DFT results

- orthorhombic Zr2TiCo3Cu6 (Fmmm), -1.6% (001) biaxial strain: HISS theoretical band gap 0.00 eV
- triclinic C14H4Br10 (P-1), at 2 GPa: PET-OMat-S+D3(BJ) (machine-learned potential) volume 15.5 Å³/atom; vs experimental value: C14H4Br10 (P-1) at ambient pressure: volume = 17.65 Å³/atom (273 K, diffraction)
- MnGe (P6/mmm): AM05 theoretical band gap 0.00 eV; vs experimental value: MnGe (P213): band gap = 0 eV (a metal, no gap)
- monoclinic ZnCu2SiTe3S (Pc): TASK hole mass (harmonic mean over directions) 0.470 m_e, median energy of the optical transitions 5.163 eV
- rhombohedral NbSb6O12 (R-3): vdW-DF2 volume 16.9 Å³/atom
- tetragonal ordered Ge0.5Sn0.5OI (P4mm): rev-vdW-DF2 formation energy -1.01 eV/atom
- Ba2ZrS2Te2 (I4/mmm): HSE06 hybrid DFT volume 31.5 Å³/atom
- kesterite Cu2ZnSiS4 (I-4), on the lattice of Cu2ZnGeS4: GGA-PBEsol bulk modulus 77 GPa
- GdMn2Si2 (I4/mmm), -0.8% biaxial strain in the (001) plane: PBEsol+SOC net magnetic moment 2.05 μB/atom; vs experimental value: unstrained GdMn2Si2 (tetragonal ThCr2Si2-type, I4/mmm): saturation moment per atom = 0.9 μB (5 K, vibrating sample magnetometry)
- monoclinic ordered TaMo0.5W0.5SiC3 (Cm), +2.4% (001) biaxial strain: GGA-PBEsol density of states within about 0.4 eV of the Fermi level 0.415 states/eV per atom, energy relative to the unstrained cell 14.40 meV/atom, mean in-plane stress, positive in tension 7.652 GPa
- orthorhombic LuGa2Al4P7 (Imm2), at 1 GPa: r2SCAN meta-GGA lattice constant a 3.898 Å, lattice constant b 3.899 Å, lattice constant c 39.22 Å, density 3.561 g/cm³, mean distance to the nearest neighbour 2.384 Å, shortest distance from Ga to its first shell of neighbours 2.368 Å
- ScTa2Al4 (I4/mmm): HISS+SOC theoretical band gap 0.00 eV
- monoclinic PtZn2Ag2 (Cm): AM05 density of states within about 0.2 eV of the Fermi level 0.235 states/eV per atom
- IrAl2 (Fm-3m), -2% uniaxial strain along [111]: SCAN density of states within about 0.2 eV of the Fermi level 0.392 states/eV per atom, mean Fermi velocity 8.912 10⁵ m/s, energy relative to the unstrained cell 3.561 meV/atom, uniaxial stress, positive in tension -3.421 GPa
- YScTe4 (C2/m): DFT-LDA (remark: doubtful: it includes the strain energy of another functional's geometry) formation energy -1.14 eV/atom
- monoclinic ordered Hf0.5Zr0.5SnS4 (C2/m), +1.2% (001) biaxial strain: GGA-PBEsol energy relative to the unstrained cell 1.591 meV/atom, mean in-plane stress, positive in tension 1.016 GPa
- cubic GeSiO3 (Pm-3m): TM onset of strong absorption (10 per μm) 3.428 eV, reflectance at 589 nm 23.36 %, refractive index at 589 nm 2.871, extinction coefficient at 589 nm 0.000, refractive index at 193 nm 1.856, extinction coefficient at 193 nm 1.675
- Sc2In2Al3Sb7 (Cm): r2SCAN meta-GGA volume 25.7 Å³/atom
- In2Ga2S5Se (C2): GGA-PBEsol bulk modulus 81 GPa
- B2 NiMn (Pm-3m): DFT-LDA volume 11.3 Å³/atom; vs experimental value: volume = 13.23 Å³/atom (diffraction)
- hexagonal LiAgC2 (P-6m2), under biaxial strain of +3% in the (0001) plane, other dimensions fixed: GGA-PBEsol hole mass (harmonic mean over directions) 1.375 m_e, energy relative to the unstrained cell 2.807 meV/atom, mean in-plane stress, positive in tension 1.450 GPa
- orthorhombic Nb3Ru (Cmcm), under biaxial strain of +3% in the (001) plane, other dimensions fixed: r2SCAN meta-GGA density of states within about 0.2 eV of the Fermi level 0.587 states/eV per atom, energy relative to the unstrained cell 39.74 meV/atom, mean in-plane stress, positive in tension 12.34 GPa
- monoclinic As2InSe4Cl (C2/m): HSE06 hybrid DFT theoretical band gap 1.53 eV
- tetragonal Ta4Os2NiPdSn4 (I-4), under biaxial strain of +3% in the (001) plane, other dimensions fixed: r²SCAN0+SOC theoretical smallest direct gap 1.967 eV